Q: What does DD-r²SCANH with spin-orbit coupling give for Cu₈SnGe₇O₈N₈ (No. 8)?
A: The calculated electronic band gap is 2.6 eV.

Task: estimate the HSE06 result for orthorhombic BaCl₂ (No. 62).
Answer: calculated electronic band gap 6.3 eV

Q: What does HSE06+D3 give for MgZn₄O₅ (No. 156)?
A: The calculated electronic band gap is 2.8 eV.
In the lab, Mg0.2Zn0.8O (wurtzite, P63mc) shows a band gap of 3.58 eV (film, 300 K, UV-Vis transmittance and reflectance).

Task: estimate the r²SCAN+rVV10 result for CuZn₂GaTe₄ (No. 121).
Answer: calculated electronic band gap 1.2 eV

Q: What does HSE06 give for NaPrMo₂O₈ (No. 82) (remark: 4f levels left out)?
A: The calculated electronic band gap is 4.9 eV.

Task: estimate the HSE06 result for Ba3In2O5ClF (I4mm).
Answer: calculated electronic band gap 2.8 eV

Q: What does HSE06 give for LaGaSe2 (Cmcm)?
A: The calculated electronic band gap is 0.0 eV.

Task: estimate the r2SCAN result for Ta₃GaSi (No. 65).
Answer: calculated electronic band gap 0.0 eV